DFT results

With PBE+D3(BJ), we obtain for ordered Zr$_{0.5}$Ti$_{0.5}$S$_{2}$ [P$\bar{6}$m2, No. 187] a volume of 20 Å³/atom.

Calculations on CoAgAl$_{2}$ [P4/mmm, No. 123] (-1% equibiaxial strain in (001)) with DFT-PBEsol yield a lowest optical phonon at the zone centre (negative if imaginary) of 87.03 cm⁻¹.

With DFT-PBE, we obtain for ordered Cd$_{0.5}$Zn$_{0.5}$P$_{2}$ [F222, No. 22] (at the lattice parameters of CdZnAs$_{4}$) a bulk modulus of 22 GPa.

With DFT-PBE, we obtain for cesium strontium iodide [Pm$\bar{3}$m, No. 221] a shear modulus (Hill average) of 6.07 GPa, a Young's modulus (Hill average) of 15.76 GPa, an elastic constant C11 of 30.17 GPa, an elastic constant C12 of 4.44 GPa and an elastic constant C44 of 3.48 GPa.

With DFT-PBEsol, we obtain for C36 NbCo$_{2}$ [P6$_{3}$/mmc, No. 194] a volume of 12 Å³/atom. As measured, NbCo2 (Fd-3m) has a volume of 12.95 Å³/atom (diffraction).

With PET-MAD-S 1.6 (machine-learned potential), we obtain for titanium nitride (+3% equibiaxial strain in (001)) a volume of 10 Å³/atom. When unstrained TiN (Fm-3m) is measured, the volume is 9.51 Å³/atom (diffraction).

Calculations on OsRuB4 [Pmm2] with DFT-PBE yield a density of states within about 0.2 eV of the Fermi level of 0.212 states/eV per atom.

With DFT-r2SCAN, we obtain for TaNb5C6 [P-6] (+2% biaxial strain in the (0001) plane, other dimensions held) a density of states within about 0.4 eV of the Fermi level of 0.493 states/eV per atom, an energy relative to the unstrained cell of 14.47 meV/atom and a mean in-plane stress, positive in tension of 9.382 GPa.

Calculations on ZrMo2O8 [P-3m1] (+1.5% biaxial strain in the (0001) plane) with PBE+D3(BJ) yield a volume of 16 Å³/atom. As measured, unstrained ZrMo2O8 (C2/c) has a volume of 13.00 Å³/atom (diffraction).

With PET-MAD-S 1.6 (machine-learned potential), we obtain for a sheet of NbSe2 (+2.4% uniaxial strain in its plane, at right angles to a shortest lattice vector) an energy relative to the unstrained cell of 3.374 meV/atom and a uniaxial stress, positive in tension of 1.253 N/m.

With DFT (LDA), we obtain for HfTi$_{2}$SiO$_{8}$ [Pm, No. 6] (uniaxial [010] strain of +3%, laterally clamped) an energy relative to the unstrained cell of 13.31 meV/atom and a uniaxial stress, positive in tension of 13.78 GPa.

With DFT-PBEsol, we obtain for a sheet of Bi$_{2}$Sb$_{4}$Se$_{3}$Te$_{6}$ (+1% in-plane biaxial strain) an electron affinity of 4.7 eV.

Calculations on LuNaSSe [I4$_{1}$md, No. 109] (+1.5% [110] uniaxial strain) with DFT-PBE yield a mean transverse strain of -0.434 %.

With DFT-PBE, we obtain for SnSi$_{2}$CGe$_{2}$ [Imm2, No. 44] (-2.4% equibiaxial strain in (010)) a density of states within about 0.2 eV of the Fermi level of 0.021 states/eV per atom, an energy relative to the unstrained cell of 13.87 meV/atom and a mean in-plane stress, positive in tension of -4.794 GPa.

Calculations on MgPdTe$_{4}$ [P2$_{1}$/c, No. 14] (+0.5% equibiaxial strain in (010)) with DFT-PBEsol yield a longest distance from Te to its first shell of neighbours of 2.994 Å and a strain normal to the (010) plane of -0.495 %.

Calculations on AlIn$_{2}$Ga$_{3}$As$_{6}$ [P31m, No. 157] (strained +4.5% in shear between [11$\bar{2}$0] and [0001]) with DFT-PBEsol (remark: doubtful: the gap is so narrow that the bands may be crossed or inverted) yield a theoretical band gap of 0.0 eV.